First-principles data

- hexagonal Pd4GeTi (P-6m2, no. 187), at 6 gigapascals: PBEsol lattice constant a 4.303 Å, lattice constant c 5.362 Å, density 10.55 g/cm³, mean distance to the nearest neighbour 2.535 Å, shortest distance from Ti to its first shell of neighbours 2.484 Å, longest distance from Ti to its first shell of neighbours 2.812 Å
- monoclinic ZnSnO2 (Pm, no. 6), ε_biax = +0.75% in the (001) plane: PBE volume 15.8 Å³ per atom
- rhombohedral PtCu4 (R-3m, no. 166), ε_biax = +1% in the (0001) plane: WC volume 12.5 Å³ per atom
- hexagonal TaMoS4 (P-6m2, no. 187), ε_biax = +2% in the (0001) plane: PBE+D3(BJ) lattice constant a 3.292 Å, lattice constant c 11.93 Å, density 6.005 g/cm³, mean distance to the nearest neighbour 2.449 Å, shortest distance from Ta to its first shell of neighbours 2.466 Å, longest distance from Ta to its first shell of neighbours 2.466 Å
- tetragonal Y2Co2AlAs (P4mm, no. 99): PBE density of states within about 0.2 eV of the Fermi level 0.852 states/eV per atom, spin polarisation near the Fermi level 29.47 %, largest spin moment on one atom 0.325 μB
- orthorhombic YScInN3 (Imm2, no. 44): LDA volume 12.3 Å³ per atom
- Mn2AsPS6, sheet: HSE06 largest spin moment on one atom 4.236 μB
- cubic IrRu3 (Pm-3m, no. 221): PBE+D3(BJ) volume 13.6 Å³ per atom
- Sn2S3Se (Pmc21), +2.4% uniaxial strain along [010]: LDA mean electron mass 0.30 electron masses
- GaAs: PET-OMat-S (machine-learned potential) bulk modulus 59 GPa [observed: bulk modulus = 75 GPa (cubic)]
- hexagonal Lu8Te (P-62m, no. 189), ε_[11-20] = -2%, uniaxial: PET-OMat-S (machine-learned potential) volume 28.6 Å³ per atom [observed: unstrained Lu8Te (P-62m): volume = 28.74 Å³/atom (diffraction)]
- trigonal ordered Ge1.5Si1.5C (P3m1, no. 156): LDA lattice constant a 3.645 Å, lattice constant c 11.84 Å, density 3.975 g/cm³, mean distance to the nearest neighbour 2.125 Å
- monoclinic Ga5AlAs6 (Cm, no. 8): PBEsol mean distance from the As site to its 4 nearest neighbours 2.454 Å
- trigonal RhAsF (P3m1, no. 156), at 2 gigapascals: rev-vdW-DF2 lattice constant a 3.470 Å, lattice constant c 4.479 Å, density 6.997 g/cm³, mean distance to the nearest neighbour 2.349 Å, mean distance from the Rh site to its 6 nearest neighbours 2.361 Å
- stannite-type Cu2MnSnSe4: RPBE volume 26.1 Å³ per atom
- trigonal ordered CdS0.75Se0.25 (P3m1, no. 156), at 3 gigapascals: Stillinger-Weber (force field) volume 24.3 Å³ per atom